{"formula": "tetragonal LaIrGe", "sg": "P4/nmm", "case": "(001) facet", "xc": "DFT (r2SCAN)", "γ_surf [J/m²]": 0.40}
{"formula": "cubic VCr", "sg": "Pm-3m", "case": "face: (1 0 0)", "xc": "DFT (r2SCAN)", "area-weighted mean surface energy from the Wulff construction [J/m²]": 2.65, "Wulff shape flatness": 1, "elongation ratio of the Wulff shape": 1, "sphericity (Wulff construction)": 0.98, "energy of formation for a particle 5 nanometres in size [eV atom⁻¹]": 0.289, "area fraction of {100} facets in the Wulff shape [%]": 14}
{"formula": "KBBr4", "sg": "P4/nbm", "xc": "r²SCAN+U ΔSCF, scaled to measurement", "absorption energy E_abs of the lowest Eu²⁺ 4f→5d transition [eV]": 3.23}
{"formula": "trigonal Hf2Hg2O", "sg": "P-3m1", "xc": "DFT (r2SCAN)", "net spin moment [Bohr magnetons per atom]": 0.00}
{"formula": "In4Si3O8", "sg": "C2", "xc": "DFT (r2SCAN)", "formation enthalpy [eV atom⁻¹]": -2.09}
{"formula": "Al9Ga12In15N36:Ba (10 nm thick)", "xc": "HSE06 with charge correction, with the valence edge from PBE+U shifted to HSE06", "defect energy level relative to the valence band maximum [eV]": 1.157}
{"formula": "tetragonal KSn2Cl5", "sg": "I4/mcm", "case": "indium-for-tin substitution (InSn)", "xc": "the study of a defect (r²SCAN+rVV10, against HSE06's band edges)", "E_form (mid-gap Fermi level, growth conditions favoring the defect) [eV]": 0.52}
{"formula": "tetragonal YOI", "sg": "P4/nmm", "xc": "r²SCAN+D4", "computed band gap [eV]": 3.89}
{"formula": "orthorhombic IrIn2", "sg": "Fddd", "case": "(011) facet", "xc": "RPBE", "DFT-RPBE adsorption energy E_ads of H [eV]": -0.51, "DFT-RPBE CO adsorption energy [eV]": -1.72, "difference in adsorption energy (H minus CO) calculated with the RPBE functional [eV]": 1.22}
{"formula": "trigonal Ba2IrPt", "sg": "P-3m1", "xc": "DFT (r2SCAN)", "formation enthalpy [eV atom⁻¹]": -0.52}
{"formula": "orthorhombic FeSi2", "sg": "Cmcm", "lab value": "FeSi2 (Cmce): formation enthalpy = -18.6 kcal/mol, or -0.269 eV/atom (298 K)", "xc": "DFT (r2SCAN)", "formation enthalpy [eV atom⁻¹]": -0.11}
{"formula": "Cu3I2Cl", "sg": "Cc", "xc": "r²SCAN+rVV10", "crystallographic density Dx [g/cc]": 5.55, "formation energy with respect to competing phases [meV per atom]": 52, "E_coh [eV atom⁻¹]": 3.06}
{"formula": "tetragonal AcAgTe2", "sg": "P-421m", "xc": "r²SCAN+rVV10", "crystallographic density Dx [g/cc]": 6.78, "formation energy with respect to competing phases [meV per atom]": 126, "E_coh [eV atom⁻¹]": 4.12}
{"formula": "sudburyite (PdSb)", "lab value": "volume = 20.10 Å³/atom (diffraction)", "xc": "r²SCAN+rVV10", "V/N [A^3/atom]": 20.4}
{"formula": "cubic ZnO2", "xc": "r²SCAN+rVV10", "net spin moment [Bohr magnetons per atom]": 0.00}
{"formula": "10^20.15 cm⁻³ Na-doped SnS from growth at 400 °C and anion share 0.9", "xc": "HSE (33% exact exchange)", "acceptor level measured from the valence-band edge [eV]": 0.00140}
{"formula": "cubic LiCaPtSn", "sg": "F-43m", "xc": "DFT (r2SCAN)", "net spin moment [Bohr magnetons per atom]": 0.00}
{"formula": "tetragonal CsNaRu3As3", "sg": "P4mm", "xc": "DFT (PBEsol)", "V/N [A^3/atom]": 22.3}
{"formula": "hexagonal ZnIn2S4", "sg": "P3m1", "xc": "r²SCAN+rVV10", "formation enthalpy [eV atom⁻¹]": -0.76}
{"formula": "tetragonal Ca2Ni6In", "sg": "I41/amd", "case": "(001) facet", "xc": "DFT (r2SCAN)", "workfunction [eV]": 3.20}
{"formula": "beryllium-doped GaP with a dopant concentration of 10^16.4 cm⁻³, annealed at 350 °C after growth at 480 °C, an anion share of 0.8 and a hydrogen partial pressure of 10^−3.5 bar", "xc": "VASP (PBEsol)", "remark": "an upper limit", "decimal logarithm of the compensation charge density in cm⁻³": 12}
{"formula": "LaIr3B2", "sg": "P6/mmm", "xc": "r²SCAN+rVV10", "crystallographic density Dx [g/cc]": 14.82, "formation energy with respect to competing phases [meV per atom]": 24, "E_coh [eV atom⁻¹]": 7.31, "DOS at the Fermi level [per eV per atom]": 0.31}
{"formula": "orthorhombic Lu3InSe6", "sg": "Fdd2", "case": "(100) facet", "xc": "r²SCAN+rVV10", "γ_surf [J/m²]": 0.57}
{"formula": "cubic LaIrP", "sg": "P213", "xc": "DFT (r2SCAN)", "net spin moment [Bohr magnetons per atom]": 0.00}
{"formula": "CsNa2BN2", "sg": "I4/mmm", "xc": "DFT (r2SCAN)", "formation enthalpy [eV atom⁻¹]": -0.64}
{"formula": "orthorhombic ThTeF2", "sg": "Pmmn", "xc": "an optimally tuned hybrid (PBE-based, with a spin-orbit correction)", "offset of the lowest direct gap above the band gap, calculated with the optimally tuned hybrid [eV]": 0.00}
{"formula": "Al3Sc with 1.5% Ta for Sc", "xc": "DFT (PBE)", "antiphase boundary energy γ_APB in the cross-slip plane [mJ/m²]": 314, "solute-induced change in lattice parameter [%]": -0.210, "site-exchange energy [eV]": 2.62}
{"formula": "trigonal NaCaAcCl6", "sg": "P3", "xc": "hybrid DFT (HSE06)", "computed Eg^dir [eV]": 6.49}
{"formula": "Si(111) with mixed As/OH/Sb termination (1/3 ML each) under +1.4% strain", "xc": "DFT (PBEsol)", "remark": "counted from the hydrogen-terminated face", "surface stress change Δτ [N/m]": 0.299}
{"formula": "trigonal NiSi3As", "sg": "P-3m1", "xc": "DFT (r2SCAN)", "computed band gap [eV]": 0.00}
{"formula": "tetragonal LiAlTiO4", "sg": "P4122", "xc": "r²SCAN+rVV10", "net spin moment [Bohr magnetons per atom]": 0.00}
{"formula": "CuMg2GaSe4", "sg": "I-42m", "xc": "hybrid DFT (HSE06)", "computed Eg^dir [eV]": 2.26}